DFT results

We ran DFT-r2SCAN on Ag4TeS7 (space group P1, triclinic) (+1.2% biaxial strain in the (001) plane) and found that its energy relative to the unstrained cell is 1.255 meV/atom and its mean in-plane stress, positive in tension is 0.744 GPa.
We ran DFT-PBEsol on HfZrAu8 (space group P4/m) (remark: doubtful) and found that its density of states within about 0.2 eV of the Fermi level is 0.343 states/eV per atom.
We ran rVV10 on TiZrSnS2Se4 (space group Cm) and found that its volume is 24.5 Å³/atom.
We ran DFT-PBEsol on YNiGa2 (space group R-3m, rhombohedral) and found that its formation energy is -0.62 eV/atom.
We ran N12-SX on MgZn3O4 (space group P-4m2, tetragonal) and found that its calculated band gap is 3.08 eV. In the lab, MgZn3O4 (alloy, P63mc) shows a band gap of 3.83 eV (film, optical absorption).
We ran r2SCAN+D4 on GaAlN2 (space group Cm) (+2.25% uniaxial strain along [100], other dimensions held) and found that its mean electronic relative permittivity is 4.830 and its long-wavelength refractive index (mean over directions) is 2.198. Experiment gives Al0.5Ga0.5N (alloy, P63mc) an electronic permittivity of 4.4 (film, in the basal plane, infrared ellipsometry).
We ran GFN1-xTB (tight binding) on Ga6N5As (space group P31m, trigonal) and found that its lowest optical phonon at the zone centre (negative if imaginary) is 84.33 cm⁻¹.
We ran HISS on InGaAlBN4 (space group I-4) and found that its calculated band gap is 4.19 eV.
When Li2TaNbO6 (space group Amm2, orthorhombic) is calculated with AM05 (remark: doubtful), the electron effective mass is 2.72 m_e.
We ran DFT-r2SCAN on Si7Ge9 (space group P3m1, trigonal) (+2.4% uniaxial strain along [0001], other dimensions held) and found that its energy relative to the unstrained cell is 7.430 meV/atom and its uniaxial stress, positive in tension is 4.507 GPa.
When CaCu2Sn (space group R-3m) is calculated with DFT-PBEsol, the elastic constant C33 is 52.98 GPa, the elastic constant C44 is 20.43 GPa, the Drude plasma energy (mean over directions) is 4.756 eV, the Drude plasma energy (in the basal plane) is 5.379 eV, the Drude plasma energy (along c) is 3.158 eV and the resistivity times mean free path, ρλ (mean over directions) is 18.29 10⁻¹⁶ Ω m².
When Ga2AlBP4 (space group I-42m) is calculated with DFT-r2SCAN, the mean electronic relative permittivity is 9.237 and the long-wavelength refractive index (mean over directions) is 3.039.
We ran DFT-HSE06 on OsPdAs (space group F-43m, cubic) and found that its bulk modulus is 225 GPa.
When Ba2AgAuO4 (space group C2/m, monoclinic) is calculated with DFT-PBEsol, the hole mass (harmonic mean over directions) is 1.120 m_e, the shear modulus (Hill average) is 22.30 GPa, the Young's modulus (Hill average) is 61.22 GPa, the Poisson's ratio (Hill average) is 0.373 and the longitudinal speed of sound in a polycrystal is 3.782 km/s.
When tantalum pentoxide (space group Cmmm, orthorhombic) is calculated with SevenNet-0 (machine-learned potential), the volume is 14.1 Å³/atom. In the lab, Ta2O5 (Pmmm) shows a volume of 12.73 Å³/atom (diffraction).
We ran DFT-PBEsol on Mg6TiO8 (space group Fm-3m, cubic) (+0.75% uniaxial strain along [001]) and found that its volume is 10.0 Å³/atom.
When Mg3Ru (space group P6_3/mmc, hexagonal) is calculated with DFT-HSE06 (remark: without LO-TO splitting), the highest zone-center phonon is 369 cm-1.
When vanadium disulfide (space group R3m, rhombohedral) (-3.6% uniaxial strain along [1-100]) is calculated with DFT (LDA) (remark: doubtful), the volume is 15.3 Å³/atom.
We ran MS2 on NbV2Si6 (space group C222, orthorhombic) and found that its density of states within about 0.2 eV of the Fermi level is 0.468 states/eV per atom.
We ran DFT-HSE06 on MgHg4S5 (space group I-4m2, tetragonal) and found that its calculated band gap is 0.98 eV.
When LaCoGe3 (space group I4mm, tetragonal) is calculated with DFT (LDA), the density of states within about 0.2 eV of the Fermi level is 0.357 states/eV per atom.
When Ge2BiAsSe5 (space group Cm, monoclinic) is calculated with DFT-r2SCAN (remark: without LO-TO splitting), the highest zone-center phonon is 236 cm-1.
When Pd4Ni (space group Fmmm, orthorhombic) is calculated with DFT-PBEsol, the density of states within about 0.4 eV of the Fermi level is 1.548 states/eV per atom, the spin polarisation near the Fermi level is -30.22 % and the largest spin moment on one atom is 0.921 μB.
When Ga4Te3Se (space group P3m1, trigonal) (+2.25% shear strain between [0001] and [11-20]) is calculated with HSE06+D3, the mean distance to the nearest neighbour is 2.531 Å, the shortest distance from Se to its first shell of neighbours is 2.535 Å and the longest distance from Se to its first shell of neighbours is 2.536 Å.